Calculated properties

| Crystal | Space group | Case | Functional | Remark | Result | experiment |
|---|---|---|---|---|---|---|
| InAlN2 | R-3m | - | HSE06 | - | calculated VBM–CBM gap 3.11 eV | Al0.5In0.5N (alloy, wurtzite, P63mc): optical gap = 2.56 eV (film, sputtered on sapphire, degenerate n-type 10^20-10^21 cm-3, Burstein-Moss shifted) |
| Cd2SeTe | P3m1 | - | LDA | - | average volume per atom 29.7 Å³/atom | - |
| tetragonal SrCu₂SiAs | I4mm | - | LDA | - | enthalpy of formation -0.52 eV/atom | - |
| In3AlSe6 | R3 | - | r²SCAN | - | calculated minimum vertical band gap 0.387 eV | - |
| monoclinic ZrTiN₂O | C2/m | - | HISS+SOC | - | calculated minimum vertical band gap 2.391 eV | - |
| cubic CaYCuGa | F4̄3m | - | GGA-PBEsol | - | room-temperature resistivity 42.9 μΩ cm | - |
| orthorhombic In₄GaP₄Bi | Imm2 | - | PET-OMat-S (machine-learned potential) | - | enthalpy of formation -0.16 eV/atom | - |
| trigonal CsCdBiBr₆ | P312 | - | r2SCAN+D3(BJ) | - | average volume per atom 40.7 Å³/atom | - |
| tetragonal magnesium boron nitride | P4/mmm | - | SevenNet-0 (machine-learned potential) | - | average volume per atom 10.9 Å³/atom | Mg3BN3 (P63/mmc): volume = 12.46 Å³/atom (diffraction) |
| tetragonal Pb₄CdS₃Se₂ | I4mm | - | vdW-DF3-opt1 | - | enthalpy of formation -0.60 eV/atom | - |
| tetragonal Y₃Fe₂Zn | P4/mmm | - | GGA-PBEsol | doubtful: it relaxed to a cell whose proportions differ from the given one's by over 8% | elastic tensor component C13 50.33 GPa; elastic tensor component C33 106.3 GPa; elastic tensor component C44 28.21 GPa; maximum spin magnetic moment on a single atom 1.775 Bohr magnetons; Voigt-Reuss-Hill Poisson ratio ν_VRH 0.315; polycrystalline longitudinal sound velocity 4.113 km s⁻¹ | - |
| W2AlC | P63/mmc | - | r²SCAN | - | average volume per atom 13.2 Å³/atom | - |
| monoclinic As₄Se₃SCl₄ | Cm | - | rSCAN | doubtful: it includes the strain energy of another functional's geometry | enthalpy of mixing ΔH_mix from the P21/m end members AsSCl and AsSeCl -3.478 meV per atom | - |
| monoclinic tin(II) bromide | C2/m | at p = 2 GPa | r2SCAN+rVV10 | - | average volume per atom 29.0 Å³/atom | - |
| tetragonal ZrVSi | P4/nmm | in the unit cell of NbVSi | LDA | - | average DOS within approximately ±0.2 eV of the Fermi level 0.443 states/eV per atom | - |
| tetragonal Zr₂Ti₄CuAgN₂ | I4/mmm | - | PBEsol+DMFT | - | maximum dynamically screened moment of a d shell in the paramagnetic state 0.273 Bohr magnetons; largest instantaneous d-electron local moment 1.612 Bohr magnetons; mass enhancement factor 1.291 | - |